| formula | symmetry | case | method | remark | result | expt. |
|---|---|---|---|---|---|---|
| Cu₂Pd | P-3m1 | - | EAM (force field) | - | volume 13.1 Å³/atom | - |
| AgC₂FeO₆ | R-3 | -3% uniaxial strain along [0001], other dimensions held | PBE0 | not the ground state | computed band gap 2.98 eV | - |
| bridgmanite (magnesium metasilicate) | Pnma | - | rigid-ion Morse (force field) | - | volume 8.7 Å³/atom | volume = 8.13 Å³/atom (diffraction) |
| TaNbN2 | P-6m2 | - | GGA-PBE | - | lowest optical phonon at the zone centre (negative if imaginary) 141.4 cm⁻¹ | - |
| CoO₂Zn | P3m1 | +1.2% biaxial strain in the (0001) plane | PET-OMat-S (machine-learned potential) | - | energy relative to the unstrained cell 2.349 meV/atom; mean in-plane stress, positive in tension 2.427 GPa | - |
| PdRuSi | P-62m | - | GGA-PBE | - | formation energy -0.39 eV/atom | - |
| AlN | F-43m | +0.8% biaxial strain in the (110) plane | GGA-PBE | - | lowest optical phonon at the zone centre (negative if imaginary) 619.6 cm⁻¹; mean electronic relative permittivity 4.644; long-wavelength refractive index (mean over directions) 2.155 | unstrained AlN (wurtzite, P63mc): refractive index = 2.25 (at 400 nm); unstrained AlN (zinc blende, F-43m): electronic permittivity = 4.2 |
| Sn3Si5 | R3m | - | r²SCAN | - | volume 25.4 Å³/atom | - |
| Hf₂S₂SeTe | - | two-dimensional structure, +0.5% biaxial strain in its plane | rSCAN | - | electron affinity 4.96 eV | - |
| PbZnS2 | P3m1 | - | LDA | - | lowest optical phonon at the zone centre (negative if imaginary) 27.32 cm⁻¹ | - |
| ClFPb | P6₃/mmc | +0.5% uniaxial strain along [0001] | GGA-PBEsol | - | volume 20.5 Å³/atom | unstrained ClFPb (P4/nmm): volume = 20.32 Å³/atom (diffraction) |
| HfNbO₈W₂ | C2/m | - | LDA | - | computed band gap 0.00 eV | - |
| BiO₆Ru₂Ti | R3 | +2% biaxial strain in the (11-20) plane | MACE-MPA-0 (machine-learned potential) | - | energy relative to the unstrained cell 2.982 meV/atom; mean in-plane stress, positive in tension 2.293 GPa | - |
| GeMn₃ | P6₃/mmc | - | GGA-PBE | - | formation energy -0.07 eV/atom | - |
| HfZr2TiO8 | P2/m | - | PBE0 | - | computed band gap 4.71 eV | - |
| Sr3NdV4O12 | Cm | - | PBE+U | - | lattice constant a 7.933 Å; lattice constant b 7.778 Å; lattice constant c 7.795 Å; β of the conventional cell 90.20 ° | - |
| ZrWO5 | Pmn21 | +3.6% biaxial strain in the (010) plane | vdW-DF-cx | doubtful: the gap is so narrow that the bands may be crossed or inverted | computed band gap 0.04 eV | - |
| Zr3VN4 | Pm-3m | -0.5% biaxial strain in the (001) plane | RPBE | - | net magnetic moment 0.00 μB/atom | - |
| cubic spinel zinc indate | - | -1% uniaxial strain along [110] | GGA-PBEsol | - | energy relative to the unstrained cell 0.724 meV/atom; uniaxial stress, positive in tension -1.680 GPa | - |
| zinc sulfate (ZnSO₄) | F-43m | - | LDA | doubtful | hole mass (harmonic mean over directions) 6.403 m_e | - |
| BrKO₃ | R3m | - | GGA-PBE | - | lattice constant a 6.049 Å; lattice constant c 8.788 Å; density 2.988 g/cm³; mean distance to the nearest neighbour 1.930 Å; shortest distance from Br to its first shell of neighbours 1.691 Å; longest distance from Br to its first shell of neighbours 1.691 Å | a = 6.02, c = 8.16 Å (G0_7 type), density = 3.27 g/cm³ (hexagonal, 298 K) |
| La₂O₆S | C2/c | -0.8% biaxial strain in the (010) plane | GGA-PBE | - | volume 13.9 Å³/atom | - |
| Na2ZnBr4 | Pnma | -1.5% biaxial strain in the (001) plane | PET-OMat-S (machine-learned potential) | - | volume 30.8 Å³/atom | unstrained Na2ZnBr4 (Pnma): volume = 29.81 Å³/atom (diffraction) |
| InGaP2 | P3m1 | -2.4% biaxial strain in the (0001) plane | GGA-PBEsol | doubtful | mean electronic relative permittivity 10.71; long-wavelength refractive index (mean over directions) 3.272 | - |